Calculated properties

crystal  symmetry  system  functional  remark  result  lab value
Eu2O2(SO4)  C2/c  -  rVV10  -  ΔE_f -2.5 eV per atom  -
calcite-type GaBO3  -  -  vdW-DF2  -  V/N 9 Å³/atom  volume = 8.53 Å³/atom (100 K, diffraction)
scheelite CaWO4  -  using the r²SCAN-relaxed structure  r2SCAN with independent particles and r2SCAN's gap, at 589 nm  -  n 2.12; n_max − n_min 0.0530  refractive index = 1.92 (tetragonal, anisotropic), size of the birefringence = 0.016 (scheelite, single crystal, at 589 nm)
Y3Fe5O12  Ia-3d  -  rVV10  -  spin magnetic moment μ_S on the iron atom 3.49 μ_B  ordered moment = 3.75 μB (garnet, for Fe, octahedral (a) site, polarized neutron diffraction)
chalcopyrite AgAlSe2  I-42d  using the r²SCAN-relaxed structure  hybrid DFT (HSE06)  -  calculated bandgap energy 2.3 eV  band gap = 2.55 eV (chalcopyrite)
C14 ScMn2  P6_3/mmc  -  vdW-DF-cx  -  V/N 13 Å³/atom  -
Ni3Sn-type LaAl3  P63/mmc  -  DFT-LDA  -  ΔE_f -0.4 eV per atom  formation enthalpy = -176 kJ/mol (powder, direct calorimetry)
1T-ZrS2  -  -  OFR2  -  ΔE_f -1.7 eV per atom  formation enthalpy = -135.3 kcal/mol (298 K)
2H-SnS2  P-3m1  -  PET-OMat, harmonic, on a structure that the potential relaxed and DFT didn't  without LO-TO splitting  highest-frequency Γ mode without LO–TO splitting 341 1/cm  highest zone-centre phonon = 339 cm⁻¹ (single crystal, room-temperature far-infrared reflectivity)
B2 HfCo  Pm-3m  -  PET-OMat (a learned potential that was trained on PBE), at its own relaxed structure and not DFT's  -  V/N 16 Å³/atom  volume = 15.84 Å³/atom (diffraction)
rocksalt HfC  Fm-3m  -  r2SCAN+D3  -  ΔE_f -1.1 eV per atom  formation enthalpy = -1.176 eV/atom (298 K, combustion calorimetry)
rocksalt LiBr  Fm-3m  using the r²SCAN-relaxed structure  hybrid DFT (HSE06)  -  calculated bandgap energy 6.2 eV  band gap = 7.6 eV
YAB (YAl3(BO3)4)  R32  -  SCAN  -  cell length a 9.266 angstrom; c-axis length 7.209 angstrom  a = 9.295 Å
cubic perovskite KCoF3  -  -  r2SCAN+D4  -  V/N 13 Å³/atom  volume = 13.49 Å³/atom (diffraction)
NbN  Fm-3m  -  AM05  -  cell length a 4.373 angstrom  a = 4.375 Å (B1)
KY(TeO3)2  Pnma  -  HSEsol  -  calculated bandgap energy 4.2 eV  -
LiSrAl3N4  P-1  using the r²SCAN-relaxed structure  evGW0  -  calculated smallest valence-to-conduction band separation at the same k-point 5.30 eV  -
orthorhombic LuFeO3  -  -  HSE06+D3  -  spin magnetic moment μ_S on the iron atom 3.96 μ_B  LuFeO3 (P63cm): ordered moment = 2.84 μB (for Fe, at 6 K, by neutron diffraction, on a bulk sol-gel sample)
wurtzite ZnO  -  -  HSE06+D3  -  bulk modulus B 153 GPa  bulk modulus = 144 GPa (wurtzite, Voigt average from measured single-crystal stiffnesses)
chalcostibite CuSbS2  -  geometry: r2SCAN-rVV10  r2SCAN0  -  calculated bandgap energy 2.5 eV  band gap = 1.5 eV
Pd2Ga  Pnma  -  DFT (PBEsol)  -  cell length a 5.464 angstrom; b lattice parameter 4.048 angstrom; c-axis length 7.764 angstrom  a = 5.483, b = 4.056, c = 7.786 Å (295 K, diffraction, on the paper's own axes)
alpha-CoI2  -  -  LAK  in its own antiferromagnetic order  net magnetization 0.0 μB/atom  -
monoclinic NdPO4  -  -  vdW-DF2  -  ΔE_f -3.2 eV per atom  formation enthalpy = -1965 kJ/mol (monazite, powder, 298.15 K, high temperature drop solution calorimetry)
LuCo3B2  P6/mmm  -  r2SCANh  -  cell length a 5.002 angstrom; c-axis length 2.959 angstrom  a = 4.959, c = 3.035 Å (diffraction)